Simulation summary

## TiCsSe2 (space group C2/c), biaxially strained by -1% in the (100) plane
PBEsol results
computed band-gap energy: 0.3 eV

## NiCoVSi3 (space group R3m)
MN15 results
computed band-gap energy: 1.5 eV

## MnBi2O6 (space group P-31m)
LDA results
remark: not the ground state
computed band-gap energy: 0.0 eV

## CdAg2SiS3Te (space group Pm)
r2SCAN0 results
computed band-gap energy: 2.4 eV

## Sr3W2N6 (space group I4/mmm)
PBEsol results
computed band-gap energy: 0.0 eV

## AuGaS2 (space group I-42d), on the lattice of AgGaS2
SCAN0 results
computed band-gap energy: 1.8 eV

## YBr3 (space group R-3)
HSE06+D3 results
computed band-gap energy: 5.3 eV

## PtPdB (space group P2/m), biaxially strained by +0.75% in the (001) plane
HSE06 results
computed band-gap energy: 0.0 eV

## LaRu2GeSi (space group I4mm)
vdW-DF-cx results
computed band-gap energy: 0.0 eV

## ordered GaAs0.4Sb0.6 (space group I-4m2), +0.8% axial strain in the [110] direction
evGW0@r2SCAN results
computed band-gap energy: 0.9 eV

## Al6CoGe2 (space group P-62c)
PBEsol results
computed band-gap energy: 0.0 eV

## TiMn2Fe5 (space group I4/mmm), +3% biaxial strain in the (001) plane
PBEsol+DMFT results
computed band-gap energy: 0.0 eV

## CH3PbNO (space group Pnma)
r2SCAN+rVV10 results
computed band-gap energy: 3.7 eV

## FeCaOTe (space group Cmcm)
r2SCAN results
computed band-gap energy: 1.4 eV

## CaMn2Sb2 (space group P-3m1)
HSE06 results
remark: not the ground state
computed band-gap energy: 0.0 eV

## FeRu2Hf3 (space group P4/mmm), at a pressure of 12 GPa
PBEsol results
computed band-gap energy: 0.0 eV

## ytterbium oxide chloride (space group R-3m), -3% axial strain in the [11-20] direction
HSE06+D3 results
remark: 4f levels left out
computed band-gap energy: 6.1 eV

## NiCo3Lu2Si4 (space group C222)
HISS results
computed band-gap energy: 0.0 eV

## In3AlSb4 (space group Fmm2)
SCAN0 results
computed band-gap energy: 1.4 eV

## ordered Mg0.5Zn0.5S (space group P-4m2), biaxially strained by -0.75% in the (001) plane
SCAN results
computed band-gap energy: 3.3 eV

## CS2 (space group P42/mnm)
DD-r2SCANH results
computed band-gap energy: 5.8 eV

## MnAg2SO6 (space group R3)
HSE06 results
computed band-gap energy: 2.6 eV

## ordered Mg0.5Zn0.5O (space group R3m)
HSE06 results
computed band-gap energy: 3.2 eV
measured: Mg0.5Zn0.5O (alloy, P63mc): band gap 4.5 eV (film)

## ZrVS3Se (space group Pm), +0.75% uniaxial strain along [010]
HISS results
remark: doubtful: the run may have ended in a false, metastable or unconverged electronic or spin state
computed band-gap energy: 0.0 eV